Simulation summary

formula  space group  system  method  result  expt.
Y7Cu16MnO32  C2  -  r2SCAN+U  average volume per atom 10.7 Å^3/atom  -
MgV<sub>64</sub>Si<sub>31</sub>C<sub>32</sub>  P-6m2  -  r²SCAN  E<sub>f</sub> -0.58 eV per atom  -
Ti4SnO10  P1  no spin  r²SCAN  average volume per atom 10.8 Å^3/atom  -
Ag16OsTa15O48  R-3  -  r²SCAN  E<sub>f</sub> -2.14 eV per atom  -
β-Mg<sub>2</sub>SiO<sub>4</sub>  -  -  r2SCAN+rVV10  average volume per atom 9.5 Å^3/atom  volume = 9.61 Å³/atom (diffraction)
hexagonal InGaO<sub>3</sub>  -  -  r2SCAN+rVV10  D<sub>calc</sub> 6.76 g cm⁻³; signed distance to the hull of all other phases (positive above) -6 meV per atom; E<sub>coh</sub> 4.88 eV per atom  -
Ca3Co(CN)3  P63/m  start: r²SCAN  GW (G0W0 from r2SCAN)  theoretical E<sub>gap</sub> 2.06 eV  -
ThSi2  P6/mmm  -  RPA on RPBE's orbitals, for r2SCAN's lowest face  surface energy γ (RPA) 1.11 J/m²  -
cubic Laves phase ZrFe<sub>2</sub>  -  -  r²SCAN  E<sub>surf</sub> for the lowest-energy termination of the most easily formed face 2.14 J/m²; work function of the most stable termination of the lowest-energy surface 3.68 eV  -
Sc<sub>3</sub>Cu<sub>4</sub>Si<sub>4</sub>(114)  Immm  -  r²SCAN  vacuum work function 4.25 eV  -
Sr<sub>2</sub>NbN<sub>3</sub>  C2/c  -  HSE  theoretical E<sub>gap</sub> 3.36 eV  -
Y3SbO7  Cmcm  -  the study of doping limits (r2SCAN, against HSE06's band edges)  n-type pinning energy below the CBM 1.17 eV; p-type Fermi-level pinning energy above the valence-band maximum 1.14 eV  -
BeZnGe<sub>2</sub>As<sub>4</sub>(100)  I-4  -  RPBE  CO adsorption energy (RPBE) -0.71 eV  -
Hf<sub>3</sub>In<sub>2</sub>N<sub>2</sub>  R-3m  -  r²SCAN  total magnetic moment per atom 0.00 μB per atom  -
ZrTiIr(201)  Pnma  -  r²SCAN  specific surface energy 2.14 J/m²  -
Zn<sub>8</sub>Ge<sub>8</sub>Sb<sub>15</sub>As  C2  -  HSEsol  total magnetic moment per atom 0.00 μB per atom  -
Fe<sub>11</sub>O<sub>12</sub>  P-1  -  HSE  maximum on-site magnetic moment 3.74 μB; μ_0M_s 0.30 T; energy by which FM order is favored over the best competing order -38 meV per magnetic atom  -
Nb<sub>3</sub>Sb<sub>5</sub>O<sub>15</sub>  Pnc2  -  r2SCAN+rVV10  D<sub>calc</sub> 5.64 g cm⁻³; signed distance to the hull of all other phases (positive above) 59 meV per atom; E<sub>coh</sub> 5.44 eV per atom  -
Pr<sub>3</sub>Sn(110)  Pm-3m  -  r²SCAN  vacuum work function 2.91 eV  -
2H-InSe  P6<sub>3</sub>/mmc  interstitial Ni  r2SCAN+rVV10, against HSE06's band edges  donor transition level below the conduction band minimum 0.91 eV; depth of the deepest CTL from the closest band edge 0.29 eV  -
NaYW<sub>2</sub>O<sub>8</sub>  C2/m  -  r²SCAN  total magnetic moment per atom 0.00 μB per atom  -
SrAs<sub>2</sub>O<sub>6</sub>(10-11)  P-31m  -  band alignment in G0W0 (on r2SCAN's bands)  E<sub>vac</sub> − E<sub>VBM</sub> at the G0W0 level 9.55 eV; electron affinity χ of the lowest-energy surface from G_0W_0 2.91 eV  -
WC-type ZrSe  P-6m2  -  r²SCAN  E<sub>f</sub> -1.55 eV per atom  -
Na<sub>4</sub>AgCl<sub>5</sub>  I4/m  -  a fit to the RPA's screening (on r2SCAN's bands)  inverse screening length 1.28 Å⁻¹  -
Ta<sub>2</sub>V<sub>3</sub>Ru  R-3m  -  r²SCAN  E<sub>f</sub> -0.32 eV per atom  -
BaLaCuSe<sub>3</sub>  Pnma  neutral vacant Se site  r2SCAN+rVV10  change in total cell magnetization due to one vacancy 0.00 μB  -
TiMoB<sub>2</sub>(111)  Amm2  slab: large  the study of adsorption in BEEF-vdW (on RPBE's structures)  BEEF-vdW error estimate for E<sub>ads</sub>(Cl) 0.17 eV  -
ordered Sr<sub>0.5</sub>Ca<sub>0.5</sub>O  R-3m  -  HSE  total magnetic moment per atom 0.00 μB per atom  -
BiAl(BO3)2  R-3  V(O)⁰ center  r²SCAN  change in total cell magnetization due to one vacancy 0.00 μB  -
BeGa2S4  I-42m  -  GGA-PBEsol  bulk modulus 59 GPa  -
Ag2GeS3  Cmc21  gap: HSE06, wavelength: 589, thickness: 500  an independent-particle absorption spectrum (r2SCAN, shifted to HSE06's gap)  theoretical offset of the absorption edge above E<sub>g</sub> 0.19 eV; index of refraction at 589 nm 2.95; birefringence at 589 nm 0.156  -
LuNi  Pnma  -  r2SCAN+rVV10  theoretical E<sub>gap</sub> 0.00 eV  -